YTaO4 in I-4m2 by PBEsol → computed min. direct gap 3.018 eV; vs measured: YTaO4 (C2/c): optical gap 5.0 eV (single crystal, absorption edge from Tauc plots of polarized transmittance)
YP in Fm-3m by PBE → volume per atom 22.8 Å3/atom; vs measured: volume 22.57 Å³/atom (diffraction)
cristobalite-type BAsO4 by PBEsol (remark: without LO-TO splitting) → highest-frequency Γ mode without LO–TO splitting 941 cm⁻¹
BiRbS2 in R-3m by PBEsol → mass per unit volume 5.309 g/cm^3, average nearest-neighbor distance 2.951 angstrom, lattice parameter along the a axis 4.122 angstrom, c-axis length 22.87 angstrom, mean distance d_avg of the 6 nearest atoms from the Bi site 2.842 angstrom
ZnSe, +2.4% equibiaxial strain in (001) by PBEsol → mass per unit volume 5.256 g/cm^3, average nearest-neighbor distance 2.457 angstrom, minimum distance from Se to its nearest neighbors 2.457 angstrom, longest Se bond length in the first coordination shell 2.457 angstrom, perpendicular strain ε_⊥ along the (001) normal -2.934 %; vs measured: unstrained ZnSe (F-43m): density 5.26 g/cm³ (theoretical density)
Heusler InCu2Sc by LDA → volume per atom 15.1 Å3/atom; vs measured: volume 16.09 Å³/atom (diffraction)
ZrAl2 in P6/mmm by r2SCAN → volume per atom 17.9 Å3/atom
rocksalt CsF in Fm-3m by HSE06@PBE → computed min. direct gap 7.689 eV